We ran HSE12s on trigonal ordered In0.5Al1.5NAs (space group P3m1) and found that its lowest Γ-point phonon frequency excluding acoustic modes (imaginary reported as negative) is 58.55 cm^-1.
When orthorhombic ordered Hg0.25Mg0.75Se0.25Te0.75 (space group Amm2) is calculated with HSE06, the maximum phonon frequency at Γ (simulation cell) is 288.7 cm^-1.
When hexagonal ordered Sn0.25Si0.75 (space group P-6m2) is calculated with r²SCAN (remark: without LO-TO splitting), the highest Γ-point phonon frequency is 467 cm^-1.
In experiments on NaLiTe (Pnma), a = 7.74, b = 4.624, c = 8.406 Å (diffraction, on the paper's own axes). When orthorhombic NaLiTe (space group Pnma) is calculated with r²SCAN, the unit-cell parameter a is 7.690 Å, the lattice parameter b is 4.583 Å, the c lattice constant is 8.345 Å, the ρ is 3.558 g cm⁻³ and the mean NN distance is 2.923 Å.